{"compound": "GeBi3SbTe7", "space_group": "P3m1", "system": "biaxial ε∥ = +2.4%, (0001) plane", "method": "DFT (LDA)", "remark": "doubtful: the gap is so narrow that the bands may be inverted", "electron effective mass [m_e]": 0.12}
{"compound": "NbSiC2", "space_group": "R3m", "method": "DFT-PBE", "volume [Å³/atom]": 12.4}
{"compound": "WSSe", "system": "free-standing 2D crystal, uniaxial strain εyy = +1%, y in-plane and ⊥ shortest lattice vector", "method": "PET-OMat-S (machine-learned potential)", "remark": "without LO-TO splitting", "highest zone-center phonon [cm-1]": 395}
{"compound": "MgGeN2", "space_group": "P3m1", "system": "constrained to the MgSiN2 lattice", "method": "DFT-PBE", "electron effective mass [m_e]": 0.18}
{"compound": "ordered Ga0.5Al1.5O3", "space_group": "R32", "method": "MACE-MPA-0+D3(BJ) (machine-learned potential)", "formation energy [eV/atom]": -2.96}
{"compound": "Sc2YInN4", "space_group": "Pmm2", "method": "DFT-PBE", "formation energy [eV/atom]": -1.27}
{"compound": "ordered AgCl0.5Br0.5", "space_group": "R-3m", "system": "biaxial ε∥ = -3%, (0001) plane", "method": "DFT-PBE", "remark": "doubtful", "mean electronic relative permittivity": 5.548}
{"compound": "Ca2KRbF6", "space_group": "Fm-3m", "system": "+1% strain applied along the [001] axis", "method": "DFT-PBE", "remark": "doubtful", "hole mass (harmonic mean over directions) [m_e]": 3.825}
{"compound": "Ni9Sn2Sb", "space_group": "I4/mmm", "system": "+1.5% uniaxial strain along [100]", "method": "DFT-PBE", "remark": "doubtful: the average over energy may be far from the value at the Fermi level itself, and can even change the other way", "density of states within about 0.4 eV of the Fermi level [states/eV per atom]": 0.869}
{"compound": "Sc2O3", "space_group": "R-3c", "method": "DFT-r2SCAN", "remark": "doubtful", "hole mass (harmonic mean over directions) [m_e]": 1.369}
{"compound": "PdPtSe4", "space_group": "P21/c", "system": "biaxial ε∥ = +1%, (001) plane", "method": "r2SCAN+rVV10", "calculated band gap [eV]": 0.17}
{"compound": "Sc2MgS4 thiospinel", "method": "DFT-PBE", "remark": "doubtful: it includes the strain energy of another functional's geometry", "formation energy [eV/atom]": -1.81}
{"compound": "Al3AsSb2", "space_group": "P3m1", "method": "GW (G0W0 from PBE)", "calculated band gap [eV]": 1.13}
{"compound": "Zr2HfSiO8", "space_group": "Amm2", "method": "LAK", "remark": "doubtful: it includes the strain energy of another functional's geometry", "formation energy [eV/atom]": -3.37}
{"compound": "VCr2O6", "space_group": "P-421m", "method": "DFT-PBE", "magnetic moment [μB/atom]": 0.56}
{"compound": "B1 BiY", "method": "PBE+SOC", "density of states within about 0.2 eV of the Fermi level [states/eV per atom]": 0.184, "mean Fermi velocity [10⁵ m/s]": 6.881}
{"compound": "Nb5Ta2N7", "space_group": "C2/m", "method": "MACE-MPA-0 (machine-learned potential)", "bulk modulus [GPa]": 224}
{"compound": "CaBaAsI", "space_group": "Pmm2", "method": "DFT-PBEsol", "volume [Å³/atom]": 46.2}
{"compound": "ScCu2AlO4", "space_group": "P-3m1", "method": "SevenNet-l3i5+D3(BJ) (machine-learned potential)", "elastic constant C44 [GPa]": 21.92}
{"compound": "L10 PtFe", "space_group": "P4/mmm", "method": "PET-OMat-S (machine-learned potential)", "lowest optical phonon at the zone centre (negative if imaginary) [cm⁻¹]": 186.1}
{"compound": "HfSnSi2O8", "space_group": "C2", "system": "constrained to the SnGeSi2O8 lattice", "method": "DFT-PBE", "electron effective mass [m_e]": 0.73}
{"compound": "YBa2Cu3O7", "space_group": "Pmmm", "system": "+1.5% shear strain between [010] and [100]", "method": "DFT-PBEsol", "density of states within about 0.4 eV of the Fermi level [states/eV per atom]": 0.313, "energy relative to the unstrained cell [meV/atom]": 0.833, "shear stress [GPa]": 1.350}
{"compound": "MoSnZr2Te8", "space_group": "P2/m", "method": "SCAN", "remark": "not the ground state; doubtful: it includes the strain energy of another functional's geometry", "formation energy [eV/atom]": -0.49}
{"compound": "HfS3", "space_group": "P21/m", "method": "PBE+D3(BJ)", "density [g/cm³]": 5.746, "mean distance to the nearest neighbour [Å]": 2.333, "lattice constant a [Å]": 5.045, "lattice constant b [Å]": 3.573, "lattice constant c [Å]": 8.876, "β of the conventional cell [°]": 97.12, "experimental value": "density 5.7 g/cm³, a = 5.092, b = 3.595, c = 8.967 Å (diffraction, on the paper's own axes)"}